Crystal; Symmetry; Case; Theory; Remark; Mean atomic volume [Å3/atom]; expt.
Hf2TaVCr8; P-4m2; -; DFT-PBEsol; -; 13.6; -
C14H18Ag2Cl4P2; C2/m; -; r²SCAN+D3(BJ); -; 12.3; -
VCd3; Pm-3m; -1% uniaxial strain along [110]; DFT-PBEsol; "not the ground state; doubtful: the cells may be in different spin or electronic states, so their differences needn't come from the stated change"; 18.0; -
Ta2Al3; Cmcm; under 20 GPa pressure; PET-OMat-S (machine-learned potential); -; 14.8; -
Ga4AlN2As3; R3m; uniaxially strained by +2% along [1-100]; DFT-PBEsol; -; 17.8; -
C10H12N2O8S2; P-1; under 1 GPa pressure; PET-OMAD-S+D3(BJ) (machine-learned potential); -; 9.5; C10H12N2O8S2 (P-1) at ambient pressure: volume = 10.53 Å³/atom (diffraction)
MnFe2CoNi; Fmm2; -1% uniaxial strain along [010]; DFT-PBEsol; -; 10.7; -
AuScO2; R-3m; -; DFT (r2SCAN); -; 13.8; -
FeGe2F6; P-1; -; rev-vdW-DF2; -; 15.8; -
HfSn2S5Se; Cm; under 1.5 GPa pressure; r²SCAN+rVV10; -; 22.5; -
C6H8N2O3; C2/c; -; r²SCAN+D3(BJ); -; 8.8; volume = 9.15 Å³/atom (120 K, diffraction)
Co5Al4Sn; P4/mmm; -; PET-OMat-S (machine-learned potential); -; 12.4; -
MnPtCu2; P4/mmm; under 10 GPa pressure; DFT (r2SCAN); -; 12.6; -
TiV3Co4Ge4; Pm; -; DFT (r2SCAN); -; 12.8; -
Pt3Cu2Al; Cmmm; -; HISS; -; 13.6; -
Ba2Pd6GaAs; R-3m; uniaxially strained by -1% along [0001]; hybrid DFT (HSE06); -; 22.0; -